According to GLLB-SC, Ga₂InN₃ (P3m1, no. 156) has a calculated lowest direct bandgap of 1.012 eV.
At the HSE06@PBE level, AlIn₂P₃ (P3m1, no. 156) shows a calculated lowest direct bandgap of 1.973 eV.
As measured, GeO2 (rutile, P42/mnm) has a band gap of 4.6 eV (single crystal, spectroscopic ellipsometry). At the HSE06@PBE level, α-cristobalite GeO2 (P41212) shows a calculated lowest direct bandgap of 5.101 eV.
At the PBE0 level, AlBN₂ (Pmm2, no. 25) (at 3 gigapascals) (remark: doubtful: the step to a band edge, which was taken from another method's bands, may not hold here) shows a calculated lowest direct bandgap of 5.046 eV.
According to HSE03, TiWO5 (I4mm) has a calculated lowest direct bandgap of 1.758 eV.
According to HSE06@PBE, AlAuAsI (R3m, no. 160) (ε_biax = +1.6% in the (0001) plane, all other strains zero) has a calculated lowest direct bandgap of 1.564 eV.
According to GFN1-xTB (tight binding), zinc-blende SiGe (F-43m) has a calculated lowest direct bandgap of 1.857 eV.
At the DFT-LDA level, alpha-dicalcium silicate (P-3m1, no. 164) shows a calculated lowest direct bandgap of 4.068 eV.
According to PBE0@PBE, BiTaBa₆Na₂O₁₂ (R-3, no. 148) has a calculated lowest direct bandgap of 4.726 eV.
When PbHfO3 (perovskite, Pbam) is measured, the band gap is 3.4 eV (optical measurement). According to DFT-LDA, cubic lead hafnate (Pm-3m, no. 221) has a calculated lowest direct bandgap of 2.361 eV.
When ZnS (P63mc) is measured, the band gap is 3.83 eV (8H). According to GGA-PBE, 8H-zinc sulfide (P6₃mc, no. 186) has a calculated lowest direct bandgap of 2.029 eV.
At the GGA-PBE level, ScGe₂SbTe₅ (P3m1, no. 156) (ε_biax = -3% in the (0001) plane) shows a calculated lowest direct bandgap of 0.384 eV.
According to r²SCAN, FeRuTe₄ (P2/m, no. 10) has a calculated lowest direct bandgap of 1.105 eV.
Experimentally, unstrained SrTiO3 (cubic perovskite, Pm-3m) has a smallest direct gap of 3.75 eV (Γ-Γ). At the GW (G0W0@PBE) level, cubic SrTiO3 (Pm-3m) (-2.4% biaxial strain in the (110) plane) shows a calculated lowest direct bandgap of 3.469 eV.
According to HSE06@PBE, KYSn2O6 (I-42m) has a calculated lowest direct bandgap of 3.487 eV.
As measured, unstrained YN (Fm-3m) has a smallest direct gap of 1.45 eV (powder, optical absorption edge). At the GGA-PBEsol level, B1 yttrium nitride (uniaxial [110] strain of -0.8%) (remark: doubtful: the gap is so narrow that the bands may be crossed or inverted) shows a calculated lowest direct bandgap of 0.397 eV.
At the GW (G0W0@PBE) level, Al2AsSb (Pmn21) (-1.5% uniaxial strain along [010]) shows a calculated lowest direct bandgap of 1.417 eV.
According to PW91, hafnium germanate (HfGeO₄) (P-42₁m, no. 113) (ε_biax = +2.4% in the (001) plane) has a calculated lowest direct bandgap of 2.172 eV.
At the HSE06@PBE level, Si2N2O (Cmc21) (-2.4% biaxial strain in the (010) plane) shows a calculated lowest direct bandgap of 6.931 eV.
According to GW (G0W0@PBE), SnSiO₄ (F-43m, no. 216) has a calculated lowest direct bandgap of 5.772 eV.
According to GGA-PBEsol, AlGa₂InO₆ (Cm, no. 8) has a calculated lowest direct bandgap of 2.274 eV.
According to WC, ZrRbCsCl₆ (F-43m, no. 216) has a calculated lowest direct bandgap of 3.632 eV.
According to r²SCAN, Al₄P₂AsSb (Cm, no. 8) has a calculated lowest direct bandgap of 1.209 eV.
According to GGA-PBE, VTaO₅ (I4mm, no. 107) (remark: doubtful: the gap is so narrow that the bands may be crossed or inverted) has a calculated lowest direct bandgap of 0.144 eV.